compound & symmetry & case & lab value & method & remark & result \\
\hline
vanadium osmium antimonide VOsSb$_3$ & P-4c2 & - & - & DFT (r2SCAN) & the magnetic order is undecided & magnetic moment per atom 0.00 μB/atom \\
magnesium zinc sulfide MgZn$_4$S$_5$ & Cmc2$_1$ & - & - & r²SCAN+rVV10 & - & lattice thermal conductivity along the most conductive direction at room temperature (BTE, r2SCAN) 18.88 W/mK \\
cesium vanadium nitride CsVN$_2$ & C2/c & (110) face & - & DFT (r2SCAN) & - & surface energy γ 0.20 J m-2 \\
Mg2SbN & P2/m & - & - & DFT (r2SCAN) & - & crystal density 4.35 g/cm³; formation energy with respect to competing phases 56 meV/atom; cohesive energy 3.33 eV/atom; total DOS at the Fermi energy 0.13 per eV per atom \\
Al1 Ge2 O12 Sn2 Ta1 & Cmm2 & - & - & r²SCAN with the gap of HSE06, with independent particles & - & largest principal refractive index in the long-wavelength limit 2.03; effective single-oscillator energy 10.0 eV \\
zinc vanadium nitride Zn$_2$VN$_3$ & Cmc2$_1$ & - & Zn2VN3 (alloy, P63mc): band gap = 2.15 eV (film, optical transmittance edge) & hybrid DFT (HSE06) & - & calculated bandgap energy 2.35 eV \\
antifluorite dimagnesium germanide & Fm-3m & - & thermal conductivity = 6.6 W/(m K) (300 K), thermal conductivity = 9.3 W/(m K) (300 K) & DFT (r2SCAN) & - & r2SCAN-BTE κ$_l$ ∥ a at room temperature 10.11 W/mK; b-axis κ$_l$ at room temperature obtained by solving the BTE with the r²SCAN functional 10.11 W/mK; c-axis lattice thermal conductivity at room temperature from the Boltzmann transport equation with r2SCAN 10.11 W/mK; κ-weighted median phonon MFP (r2SCAN, BTE, 300 K) 14.6 nm; mean κ$_{lat}$ at room temperature with no phonon–isotope scattering (r2SCAN phonon BTE) 10.84 W/mK; r2SCAN BTE 4ph share of heat-carrying phonon scattering at room temperature 7.9 % \\
erbium tungsten boride ErWB$_4$ & Cmmm & (221) face & - & DFT (r2SCAN) & - & surface energy γ 2.48 J m-2 \\
rock-salt stannous telluride & - & (100) face & - & r²SCAN+rVV10 & - & IP 4.15 eV \\
HfI2 & P63/mmc & carriers: holes & - & a thermal average over PBEsol's bands (fitted to HSE06's, with spin-orbit coupling) & - & valence-band conductivity effective mass based on HSE06 bands 0.380 m_0 \\
Ba1 O6 Rb1 W1 Y1 & P4/nmm & - & - & DFT (r2SCAN) & - & formation energy per atom -3.00 eV/atom \\
C1 Mg1 S2 Y2 & P-3m1 & (01-13) face & - & DFT (r2SCAN) & - & surface energy γ 0.92 J m-2 \\
O6 Rb1 Te2 & C2/m & - & - & DFT (r2SCAN) & - & magnetic moment per atom 0.00 μB/atom \\
Ge4 Se1 & Immm & - & - & DFT (r2SCAN) & - & mean atomic volume 25.1 Å^3/atom \\
potassium thorium chloride K$_2$ThCl$_6$ & P-62m & - & - & r²SCAN+rVV10 & - & crystal density 3.74 g/cm³; formation energy with respect to competing phases -39 meV/atom; cohesive energy 4.27 eV/atom \\
sodium copper titanium selenide NaCu$_7$Ti$_2$Se$_8$ & F-43m & - & - & hybrid DFT (HSE06) & - & magnetic moment per atom 0.00 μB/atom \\